Q: What does TM give for orthorhombic Co1 Fe3 Ni2 Pt2 (Pmmm, No. 47)?
A: The magnetic moment is 1.53 μB/atom.

Task: estimate the BEEF-vdW result for orthorhombic Mn1 Ni1 Sn1 (Cmcm, No. 63).
Answer: magnetic moment 1.19 μB/atom

Q: What does TM give for hexagonal B1 Ru4 U1 (P6/mmm, No. 191)?
A: The magnetic moment is 0.20 μB/atom.

Q: What does DFT (LDA) give for ilmenite NiTiO3 (R-3)?
A: The magnetic moment is 0.40 μB/atom.
In the lab, NiTiO3 (R-3) shows a saturation moment per atom of 0.446 μB (in a saturating field, 1.5 K, pulsed-field magnetisation).

Task: estimate the optB86b-vdW result for Cu2MnSiSe4 (I-42m).
Answer: magnetic moment 0.63 μB/atom

Task: estimate the hybrid DFT (HSE06) result for triclinic As2 Fe3 O8 (P1̄, No. 2) (+1% biaxial strain in the (001) plane).
Answer: magnetic moment 0.92 μB/atom

Task: estimate the DFT (r2SCAN) result for FeB-type MnB (-1.5% uniaxial strain along [010]).
Answer: magnetic moment 1.02 μB/atom
Experimentally, unstrained MnB (Pnma) has a saturation moment per atom of 0.9182 μB (powder, magnetometry).

Task: estimate the DFT (r2SCAN) result for Mn3Ga (Pm-3m).
Answer: magnetic moment 2.57 μB/atom
When Mn3Ga (D0_22, I4/mmm) is measured, the saturation moment per atom is 0.1 μB.

Task: estimate the AM05 result for rhombohedral Co2 Hf1 Ni1 O6 (R3, No. 146).
Answer: magnetic moment 0.20 μB/atom

Task: estimate the BEEF-vdW result for monoclinic Cr1 Pt5 (Pm, No. 6).
Answer: magnetic moment 0.00 μB/atom

Task: estimate the DFT (r2SCAN) result for Nd2Cu2Cd (Immm).
Answer: magnetic moment 1.45 μB/atom

Q: What does r²SCAN+SOC give for Sc3FeN (Pm-3m)?
A: The magnetic moment is 0.15 μB/atom.

Task: estimate the optB88-vdW result for monoclinic O3 Pb1 V1 (P2₁/m, No. 11) (spins alternating (010) planes).
Answer: magnetic moment 0.00 μB/atom

Q: What does rSCAN give for tetragonal Ag1 Fe1 Pt6 (P4/mmm, No. 123)?
A: The magnetic moment is 0.63 μB/atom.

Q: What does BEEF-vdW give for FeAu7 (Fm-3m)?
A: The magnetic moment is 0.39 μB/atom.

Q: What does AM05 give for Ca4Mn3Zn (Pmm2)?
A: The magnetic moment is 1.29 μB/atom.

Task: estimate the DFT (PBEsol) result for tetragonal Co2 Ga1 Ni1 (P4/mmm, No. 123) (spins parallel).
Answer: magnetic moment 0.73 μB/atom

Q: What does TASK give for orthorhombic Fe3 Ga1 (Immm, No. 71)?
A: The magnetic moment is 1.97 μB/atom.

Task: estimate the DFT (r2SCAN) result for murdochite-type Mg₆MnO₈ (+1% uniaxial strain along [001], other dimensions held).
Answer: magnetic moment 0.20 μB/atom

Q: What does r²SCAN+D3(BJ) give for VSn4Se10 (P-3m1)?
A: The magnetic moment is 0.07 μB/atom.

Task: estimate the DFT (r2SCAN) result for tetragonal Co2 Ge1 Mn4 Si1 (P4̄m2, No. 115) (remark: doubtful).
Answer: magnetic moment 0.75 μB/atom

Task: estimate the DFT (LDA) result for tetragonal Co5 Fe2 Ni1 (I4/mmm, No. 139).
Answer: magnetic moment 1.54 μB/atom

Task: estimate the WC result for tetragonal Ag1 Co1 Ti4 (P4/mmm, No. 123).
Answer: magnetic moment 0.06 μB/atom

Task: estimate the DFT (r2SCAN) result for tetragonal Ag1 Ni3 (I4/mmm, No. 139).
Answer: magnetic moment 0.45 μB/atom

Task: estimate the hybrid DFT (HSE06) result for CoPd2 (Cmcm) (spins 90° spiral).
Answer: magnetic moment 0.00 μB/atom

Task: estimate the MS-PBEl result for cubic Cs2 F6 K1 Ti1 (Fm3̄m, No. 225) (-2.25% biaxial strain in the (111) plane, other dimensions held).
Answer: magnetic moment 0.10 μB/atom

Q: What does r²SCAN+D3(BJ) give for monoclinic Pt1 Te6 Ti1 V1 (Cm, No. 8)?
A: The magnetic moment is 0.21 μB/atom.

Task: estimate the DFT (r2SCAN) result for tetragonal Mn5 Se1 Te4 (I4̄m2, No. 119) (spins alternating (100) planes).
Answer: magnetic moment 0.00 μB/atom

Q: What does hybrid DFT (HSE06) give for orthorhombic Fe1 Li1 Mg1 O3 (Imm2, No. 44) (+1.5% uniaxial strain along [001])?
A: The magnetic moment is 0.00 μB/atom.

Task: estimate the rVV10 result for trigonal Mo3 S1 Se7 V1 (P3m1, No. 156).
Answer: magnetic moment 0.08 μB/atom

Q: What does v2-sregTM give for Y2CoCu (P4/mmm) (remark: not the ground state)?
A: The magnetic moment is 0.18 μB/atom.

Q: What does HISS give for monoclinic Co3 Mn1 Pt2 (C2/m, No. 12)?
A: The magnetic moment is 1.83 μB/atom.